DFT results

Sn₃O₄ (tritin tetraoxide) (P2₁/c) / HSE06 / enthalpy of formation -1.4 eV atom⁻¹
In₂₇P₂₆N (F4̄3m) / r²SCAN+rVV10 / enthalpy of formation -0.3 eV atom⁻¹
HT-lithium cobaltate / r2SCAN / enthalpy of formation -1.8 eV atom⁻¹; vs experiment: formation enthalpy = -678.1 kJ/mol, or -1.757 eV/atom (powder, 298 K, high-temperature oxide melt drop solution calorimetry)
La₂TaNbP₄O₂₄S₂ (P1) / HSEsol / enthalpy of formation -2.5 eV atom⁻¹
SnRhCuS₄ (P4₁22) / r²SCAN+rVV10 / enthalpy of formation -0.6 eV atom⁻¹
Al₃ScN₄ (Amm2) / r²SCAN+rVV10 / enthalpy of formation -1.6 eV atom⁻¹
Ni₉U₂Ho (R3̄m) / r2SCAN / enthalpy of formation -0.3 eV atom⁻¹
Ni₄ZnO₅ (C2/m) / r2SCAN / enthalpy of formation -1.2 eV atom⁻¹
TaCu₃Te₂Se₂ (Cmm2) / HSE06+D3 / enthalpy of formation -0.4 eV atom⁻¹
CdPrRbTe₃ (Cmcm) / r²SCAN+rVV10 / enthalpy of formation -1.3 eV atom⁻¹
Sn₂Sr (P3̄m1) / r²SCAN+rVV10 / enthalpy of formation -0.6 eV atom⁻¹
YCa (R3̄m) / r²SCAN+rVV10 / enthalpy of formation 0.0 eV atom⁻¹
Fe₁₅WP₆₄ (P1) / r2SCAN / enthalpy of formation -0.3 eV atom⁻¹
Ta₄C₅ (I4/m) / r2SCAN / enthalpy of formation -0.2 eV atom⁻¹
CdAlBiTe (R3m) / r2SCAN / enthalpy of formation -0.3 eV atom⁻¹
ZnGaAsS (R3m) / r2SCAN / enthalpy of formation -0.7 eV atom⁻¹
NaC₆H₃O₅N₂·H₂O (C2) / r²SCAN+rVV10 / enthalpy of formation -0.5 eV atom⁻¹
NbRu₂Ge (I4/mmm) / r2SCAN / enthalpy of formation -0.3 eV atom⁻¹
Ni₅CoTi₂ (Cmcm) / r2SCAN / enthalpy of formation -0.4 eV atom⁻¹
WCoBa₂O₆ (Fm3̄m) / r²SCAN+U / enthalpy of formation -2.6 eV atom⁻¹
Mg₂LaSi₂ (P4/mmm) / r2SCAN / enthalpy of formation -0.5 eV atom⁻¹
HfPb₂F₈ (C2/m) / r2SCAN / enthalpy of formation -3.2 eV atom⁻¹
CdCaO₂ (Pnma) / r2SCAN / enthalpy of formation -2.2 eV atom⁻¹
MnSn2O6 (Pbcn) / HSE06 / enthalpy of formation -1.6 eV atom⁻¹
Nb₃₂Mg₁₅CaO₉₆ (C2) / r2SCAN / enthalpy of formation -3.0 eV atom⁻¹
Co₄MnTi₃ (R3̄m) / r2SCAN / enthalpy of formation -0.4 eV atom⁻¹
MnInSi (I4/mmm) / r2SCAN / enthalpy of formation -0.1 eV atom⁻¹
perovskite calcium hafnium sulfide / r²SCAN+rVV10 / enthalpy of formation -2.1 eV atom⁻¹
Zn₂Pd₃Er (P6₃/mmc) / r2SCAN / enthalpy of formation -0.8 eV atom⁻¹
PbHfS3 (Pnma) / r²SCAN+rVV10 / enthalpy of formation -1.4 eV atom⁻¹
CaGdAlO₄ (calcium gadolinium aluminate) (I4mm) / r2SCAN / enthalpy of formation -3.5 eV atom⁻¹
Cs4OsO4 (C2/m) / r2SCAN / enthalpy of formation -1.4 eV atom⁻¹